Computed values

crystal; symmetry; system; functional; remark; result; observed
IrSi2; Fm-3m; -1.2% uniaxial strain along [001]; rSCAN; -; "DOS near E_F (about ±0.2 eV) 0.325 states/eV per atom; average band velocity magnitude at E_F 8.572 10⁵ m/s"; -
MgPbSeTe; P3m1, #156; on the lattice of PbCdSeTe; PBEsol; -; "average distance from each atom to its closest neighbor 2.787 Å; average of the 4 shortest interatomic distances from the Mg site 2.680 Å"; -
HfAl2BaO6; P4/mmm, #123; at 5 GPa; PET-MAD-S 1.6 (machine-learned potential); -; softest optical mode frequency at q = 0 (negative if unstable) -227.1 cm⁻¹; -
NbHfO4; P21/c, #14; -; r²SCAN; doubtful: it includes the strain energy of another functional's geometry; formation energy from the elements -3.27 eV/atom; -
LiCsH2O2; Pm, #6; -; PBE; -; harmonic average of the effective mass of holes over crystal directions 1.505 m0; -
rock-salt TiC; Fm-3m; -; GFN1-xTB (tight binding); -; average volume per atom 9.8 Å^3/atom; volume 10.13 Å³/atom (diffraction)
AuAg2PdIn; R3m; -; LDA (VWN); -; DOS near E_F (about ±0.2 eV) 0.321 states/eV per atom; -
Zn5HgS6; P3m1, #156; -; MACE-MPA-0+D3(BJ) (machine-learned potential); -; "arithmetic mean of the Voigt and Reuss shear moduli 26.15 GPa; Young's modulus (Voigt–Reuss–Hill average) 70.22 GPa; stiffness matrix element C11 110.8 GPa; stiffness matrix element C12 61.04 GPa; stiffness matrix element C13 46.89 GPa; stiffness matrix element C33 139.0 GPa"; -
M-NbYO4; -; -; PBE; doubtful: it includes the strain energy of another functional's geometry; formation energy from the elements -3.16 eV/atom; -
alpha′-InAg3; Pm-3m, #221; at 20 GPa; PBEsol; -; "average band velocity magnitude at E_F 13.36 10⁵ m/s; free-carrier plasma energy averaged over all directions 9.018 eV; ρ_0λ averaged over transport directions 8.324 10⁻¹⁶ Ω m²"; -
L12 InPt3; Pm-3m; -; revPBE; -; average volume per atom 17.0 Å^3/atom; volume 15.86 Å³/atom (diffraction)
Pb4S2SeTe; Pmm2, #25; at 4 GPa; PBE0@PBE; doubtful: the k-points may have missed a band edge, or a crossing of bands; calculated lowest direct bandgap 1.114 eV; -